[MACE-MPA-0+D3(BJ) (machine-learned potential)] cubic perovskite yttrium orthoaluminate (space group Pm-3m, No. 221) (remark: without LO-TO splitting): highest optical phonon frequency at Γ = 776 cm^-1
[DFT-PBEsol] yttrium oxide (space group R-3c, No. 167) (remark: without LO-TO splitting): highest optical phonon frequency at Γ = 578 cm^-1; vs experiment: Y2O3 (Ia-3): highest zone-centre phonon = 592 cm⁻¹ (powder, Raman)
[DFT-PBEsol] magnesium hafnate (space group P4mm, No. 99) (remark: without LO-TO splitting): highest optical phonon frequency at Γ = 646 cm^-1
[DFT-PBEsol] K3TaNb2O9 (space group P4/mmm, No. 123) (remark: without LO-TO splitting): highest optical phonon frequency at Γ = 818 cm^-1
[MACE-MPA-0 (machine-learned potential)] MnCo3PbSi3 (space group R3, No. 146) (remark: without LO-TO splitting): highest optical phonon frequency at Γ = 360 cm^-1
[SevenNet-l3i5+D3(BJ) (machine-learned potential)] Na2La2Si3O10 (space group I4/mmm, No. 139) (remark: without LO-TO splitting): highest optical phonon frequency at Γ = 1069 cm^-1
[PET-OMat-S (machine-learned potential)] Ta2Nb2WC5 (space group Imm2) (remark: without LO-TO splitting): highest optical phonon frequency at Γ = 631 cm^-1
[DFT-r2SCAN] tetragonal barium titanate, uniaxial [100] strain of +2%, laterally clamped (remark: without LO-TO splitting): highest optical phonon frequency at Γ = 556 cm^-1; vs experiment: unstrained BaTiO3 (tetragonal perovskite, P4mm): highest zone-centre phonon = 520 cm⁻¹ (powder, 300 K, Raman spectroscopy)
[PET-OMat-S (machine-learned potential)] TaRuRhAl (space group P4mm, No. 99) (remark: without LO-TO splitting): highest optical phonon frequency at Γ = 330 cm^-1
[SevenNet-0 (machine-learned potential)] MnFePtPd5 (space group Pmmm, No. 47) (remark: without LO-TO splitting): highest optical phonon frequency at Γ = 194 cm^-1
[PET-OMat-S (machine-learned potential)] HfMoV2O8 (space group P2) (remark: without LO-TO splitting): highest optical phonon frequency at Γ = 758 cm^-1
[DFT-PBE] MnCoAlSi (space group F-43m, No. 216), +0.75% axial strain in the [111] direction (remark: without LO-TO splitting): highest optical phonon frequency at Γ = 367 cm^-1
[PET-MAD-S 1.6 (machine-learned potential)] B4PAsSb2 (space group P3m1, No. 156) (remark: without LO-TO splitting): highest optical phonon frequency at Γ = 756 cm^-1
[DFT-PBEsol] tungsten mononitride (space group P63/mmc, No. 194) (remark: without LO-TO splitting): highest optical phonon frequency at Γ = 628 cm^-1
[DFT-r2SCAN] Cd3BeS2Se2 (space group Cmm2) (remark: without LO-TO splitting): highest optical phonon frequency at Γ = 461 cm^-1
[non-SCC DFTB (tight binding)] 4H-SiC (space group P63mc), +2.4% uniaxial strain along [1-100], other dimensions held (remark: without LO-TO splitting): highest optical phonon frequency at Γ = 778 cm^-1; vs experiment: unstrained SiC (3-layer polytype, F-43m): highest zone-centre phonon = 795 cm⁻¹ (Raman)